[PBE+D3(BJ)] SnMgO2 (P4mm): crystal density = 4.227 g/cm^3, mean nearest-neighbour (NN) spacing = 2.056 angstrom, cell length a = 3.864 angstrom, c = 4.604 angstrom, average distance from the Mg site to its 4 nearest neighbors = 2.002 angstrom
[PBEsol] WNb3 (P4/mmm): crystal density = 11.34 g/cm^3, mean nearest-neighbour (NN) spacing = 2.802 angstrom, cell length a = 4.575 angstrom, c = 3.236 angstrom, average distance from the Nb site to its 8 nearest neighbors = 2.802 angstrom
[PBEsol] C4Si5Sn (R3m, no. 160), under an applied pressure of 20 GPa: crystal density = 4.588 g/cm^3, mean nearest-neighbour (NN) spacing = 1.822 angstrom, shortest Sn–neighbor distance in the first coordination shell = 2.074 angstrom, d_max from Sn to its first coordination shell = 2.074 angstrom, dilatation ΔV/V = -19.70 %
[PBEsol] In2LiRh (Fm-3m, no. 225): crystal density = 8.481 g/cm^3, mean nearest-neighbour (NN) spacing = 2.784 angstrom, cell length a = 6.430 angstrom, average distance from the Rh site to its 8 nearest neighbors = 2.784 angstrom
[PBEsol] NaAgCr2F8 (Immm): crystal density = 3.931 g/cm^3, mean nearest-neighbour (NN) spacing = 1.965 angstrom, cell length a = 6.096 angstrom, lattice parameter b = 7.119 angstrom, c = 7.529 angstrom, average distance from the Ag site to its 4 nearest neighbors = 2.305 angstrom
[PBE] Pb2HfSnO6 (I4/m): crystal density = 9.551 g/cm^3, mean nearest-neighbour (NN) spacing = 2.202 angstrom, cell length a = 5.803 angstrom, c = 8.340 angstrom, average distance from the Sn site to its 6 nearest neighbors = 2.088 angstrom
[r2SCAN] BaO6SrTi2 (Fm-3m, no. 225), +0.5% biaxial strain parallel to (001): crystal density = 5.545 g/cm^3, mean nearest-neighbour (NN) spacing = 2.144 angstrom, shortest Ba–neighbor distance in the first coordination shell = 2.801 angstrom, d_max from Ba to its first coordination shell = 2.812 angstrom, lattice strain perpendicular to the (001) planes = -0.329 %
[PBEsol] AlO3Sc (R3, no. 146), R3-ordered, unlike-pair fraction 50%: crystal density = 3.963 g/cm^3, mean nearest-neighbour (NN) spacing = 1.931 angstrom, cell length a = 5.057 angstrom, c = 27.23 angstrom; vs experimental value: AlO3Sc (perovskite, Pnma): density 4.28 g/cm³
[PBEsol] TiZrO4 (Cmmm): crystal density = 4.873 g/cm^3, mean nearest-neighbour (NN) spacing = 1.986 angstrom, cell length a = 6.641 angstrom, lattice parameter b = 6.707 angstrom, c = 3.108 angstrom, shortest Ti nearest-neighbor distance = 1.953 angstrom; vs experimental value: TiZrO4 (orthorhombic, Pbcn): density 5.15 g/cm³ (theoretical density from unit cell)
[PBEsol] Ag5Al2Cd (Pmm2, no. 25): crystal density = 8.799 g/cm^3, mean nearest-neighbour (NN) spacing = 2.804 angstrom, cell length a = 4.616 angstrom, lattice parameter b = 5.825 angstrom, c = 4.953 angstrom, average distance from the Al site to its 12 nearest neighbors = 2.864 angstrom
[PBEsol] CsCl-type RuZr: crystal density = 9.470 g/cm^3, mean nearest-neighbour (NN) spacing = 2.798 angstrom, cell length a = 3.231 angstrom, average distance from the Ru site to its 8 nearest neighbors = 2.798 angstrom; vs experimental value: a = 3.25 Å (diffraction)
[PBEsol] O6Sr2TaTi (P4/mmm, no. 123): crystal density = 6.647 g/cm^3, mean nearest-neighbour (NN) spacing = 2.126 angstrom, cell length a = 3.967 angstrom, c = 7.940 angstrom, average distance from the Ta site to its 6 nearest neighbors = 1.984 angstrom
[PBEsol] CO2 (C2): crystal density = 2.643 g/cm^3, mean nearest-neighbour (NN) spacing = 1.387 angstrom, cell length a = 6.061 angstrom, lattice parameter b = 9.992 angstrom, c = 4.008 angstrom, β angle of the conventional unit cell = 114.3 deg; vs experimental value: CO2 (solid, Pa-3): density 1.6 g/cm³ (solid CO2, low temperature)
[PBE] Co2PtRuSi8 (P4/mmm, no. 123): crystal density = 6.222 g/cm^3, mean nearest-neighbour (NN) spacing = 2.347 angstrom, cell length a = 3.817 angstrom, c = 11.70 angstrom, average distance from the Pt site to its 8 nearest neighbors = 2.521 angstrom
[PBEsol] CdPt (R-3m, no. 166) (remark: doubtful): crystal density = 15.28 g/cm^3, mean nearest-neighbour (NN) spacing = 2.821 angstrom, c = 13.57 angstrom
[PBE+D3(BJ)] SbAlSeTe2 (R3m): crystal density = 5.980 g/cm^3, mean nearest-neighbour (NN) spacing = 2.812 angstrom, cell length a = 4.008 angstrom, c = 28.92 angstrom, average distance from the Al site to its 6 nearest neighbors = 2.737 angstrom